Within PBEsol, Cu4SiP10 (R3m) is found to have a formation energy of -0.11 eV per atom.
Within rev-vdW-DF2, WSnSe4 (P-6m2) (-1.2% biaxial strain in the (0001) plane) is found to have a cell volume per atom of 22.8 Å³ per atom.
NiCu5 (C2/m) (-2% biaxial strain in the (001) plane) was studied in LDA, where its electronic density of states near the Fermi level (within about 0.2 eV) equals 0.385 states/eV per atom, its elastic strain energy equals 11.25 meV per atom and its average in-plane stress (tensile positive) equals -8.460 GPa.
Within PBEsol, L12 TiCo3 (Pm-3m) (at 16 GPa) is found to have a mean Fermi velocity ⟨v_F⟩ of 2.571 10⁵ m/s.
In the lab, Mn5O8 (C2/m) shows a = 10.34, b = 5.72, c = 4.85 Å (powder X-ray diffraction, on the paper's own axes) and a density of 4.85 g/cm³ (monoclinic, 293 K). Within PBEsol, Mn5O8 (C2/m) (remark: doubtful: this method may have relaxed the cell to another structure than the given one) is found to have a cell parameter a of 9.566 Å, a length of lattice vector b of 5.658 Å, a c of 4.857 Å, a density of 5.152 g/cm³, a mean NN distance of 1.886 Å and a cell angle beta (conventional cell) of 99.16 deg.
ScBi2SbTe6 (R3m) (-1.2% biaxial strain in the (0001) plane) was studied in PBE+D3(BJ), where its electron effective mass equals 0.69 m₀.
Measurements on BaTiO3 (P4mm) at ambient pressure find a density of 5800 kg/m³ (literature input to plate model). Within PBE, rhombohedral BaTiO3 (R3m) (at 4 GPa) is found to have a density of 5.939 g/cm³, a mean NN distance of 2.065 Å and a d_min(Ti–any atom) of 1.885 Å.
Experimentally, unstrained Mg2As2O7 (C2/m) has a volume of 11.77 Å³/atom (diffraction). thortveitite-type Mg2As2O7 (C2/m) (-1% uniaxial strain along [100]) was studied in PBE, where its cell volume per atom equals 12.2 Å³ per atom.
famatinite-type Cu3AsSe4 (+2% biaxial strain in the (001) plane) was studied in PET-OMat-S (machine-learned potential), where its cell volume per atom equals 22.4 Å³ per atom.
ordered WGe0.5Si1.5 (C2/m) was studied in SevenNet-0 (machine-learned potential), where its lowest ω_opt(Γ) (< 0 if imaginary) equals 66.04 cm-1.
ordered W0.75Mo0.25 (P2/m) (+3% shear strain between [001] and [010]) was studied in PBE (remark: doubtful: the differences between the cells may be largely numerical noise or rounding), where its electronic density of states near the Fermi level (within about 0.2 eV) equals 0.473 states/eV per atom and its mean Fermi velocity ⟨v_F⟩ equals 7.497 10⁵ m/s.
Mg2Zn3O5 (Imm2) (-4.5% uniaxial strain along [100], other dimensions held) was studied in PBE, where its electron effective mass equals 0.25 m₀.
Within LAK, ordered LiBiSe1.5S0.5 (Imm2) is found to have a calculated E_g of 0.86 eV.
Within SevenNet-l3i5 (machine-learned potential), CoPd2Ni (Cm) is found to have a cell volume per atom of 13.4 Å³ per atom.
Experiment gives unstrained AgNO3 (Pbca) a refractive index of 1.744 (293 K). silver nitrate (AgNO3) (R3m) (on the lattice of KNO3) was studied in PBE, where its lowest ω_opt(Γ) (< 0 if imaginary) equals -178.1 cm-1, its mean high-frequency relative permittivity equals 2.761, its directionally averaged long-wavelength refractive index equals 1.661 and its Δn (n_e − n_o) equals -0.324.
Within PBE+D3(BJ), CdSnO2 (P4/nmm) is found to have a harmonic average of the effective mass of holes over crystal directions of 0.781 m₀.
Within r2SCAN+SOC, InGaAsSb (R3m) is found to have a Hill-averaged shear modulus G_H of 31.23 GPa, a polycrystalline Young's modulus (Hill) of 78.73 GPa, an elastic modulus C11 of 102.5 GPa, an elastic modulus C12 of 34.06 GPa, an elastic modulus C13 of 27.26 GPa and an elastic modulus C33 of 110.5 GPa.
Measurements on NaO (P-62m) find a formation enthalpy of -510.9 kJ/mol for Na2O2 (298 K). sodium peroxide (NaO) (P-62m) was studied in MACE-MPA-0 (machine-learned potential), where its formation energy equals -1.21 eV per atom.
Within MACE-MPA-0 (machine-learned potential), TaHf2 (Fd-3m) is found to have a cell volume per atom of 20.5 Å³ per atom.
Within PET-OMAD-S+D3(BJ) (machine-learned potential), ordered Cd0.5Zn0.5O (P3m1) is found to have a cell volume per atom of 13.5 Å³ per atom.
CrHfCN (P4/mmm) was studied in MACE-MPA-0 (machine-learned potential), where its formation energy equals -0.81 eV per atom.
Within PBE, ordered W0.5Mo0.5C (Pmm2) (+2.25% shear strain between [100] and [010]) is found to have an electronic density of states near the Fermi level (within about 0.2 eV) of 0.187 states/eV per atom and a mean Fermi velocity ⟨v_F⟩ of 5.048 10⁵ m/s.
Within r2SCAN+rVV10, Pt4Pb3Si3 (P-6m2) is found to have an electronic density of states near the Fermi level (within about 0.2 eV) of 0.437 states/eV per atom.
Pb3CdS4 (Pmmm) was studied in r2SCAN, where its harmonic average of the effective mass of holes over crystal directions equals 0.121 m₀.
CoNi3 (Cmmm) (-1% biaxial strain in the (001) plane) was studied in PBEsol, where its cell parameter a equals 4.844 Å, its length of lattice vector b equals 6.890 Å, its c equals 2.456 Å, its density equals 9.520 g/cm³, its mean NN distance equals 2.422 Å and its d_min(Co–first shell) equals 2.422 Å.
Within PBE+D3(BJ), ordered Sn0.125Ge0.125Si0.75O2 (C2) (-2% biaxial strain in the (010) plane) is found to have a harmonic average of the effective mass of holes over crystal directions of 2.983 m₀.
Within PBEsol, NdLa (R-3m) (-0.75% biaxial strain in the (0001) plane) is found to have an electronic density of states near the Fermi level (within about 0.2 eV) of 7.721 states/eV per atom, a mean Fermi velocity ⟨v_F⟩ of 0.708 10⁵ m/s, an electron spin polarization in an energy window around E_F of 82.81 % and a maximum atom-resolved spin moment of 3.515 μ_B.
Within PBE+D3(BJ), Cd3Hg2S2Te3 (Cm) is found to have a formation energy of -0.32 eV per atom.
In experiments on unstrained NaLuS2 (R-3m), a = 3.891, c = 19.85 Å (300 K, diffraction). sodium lutetium sulfide (NaLuS2) (R-3m) (+4.5% uniaxial strain along [1-100]) was studied in r2SCAN, where its cell parameter a equals 4.014 Å, its c equals 19.56 Å, its density equals 4.913 g/cm³, its mean NN distance equals 2.744 Å, its d_min(Na–first shell) equals 2.887 Å and its largest Na–ligand distance in the first coordination shell equals 2.958 Å.
ordered Sn0.5Si0.25Ge0.25O2 (Pmmm) (-1% biaxial strain in the (001) plane) was studied in AM05, where its electron effective mass equals 0.20 m₀.
ordered W0.75Mo0.25SSe (Pm) (-0.75% uniaxial strain along [010]) was studied in PBE+D3(BJ), where its harmonic average of the effective mass of holes over crystal directions equals 0.803 m₀, its elastic strain energy equals 0.738 meV per atom and its σ (uniaxial, tension positive) equals -1.627 GPa.
Within PBE, LiAg2Cd (Fm-3m) is found to have a density of 7.697 g/cm³, a mean NN distance of 2.863 Å, a cell parameter a of 6.613 Å and an average nearest-neighbor distance at the 8-coordinate Cd site of 2.863 Å.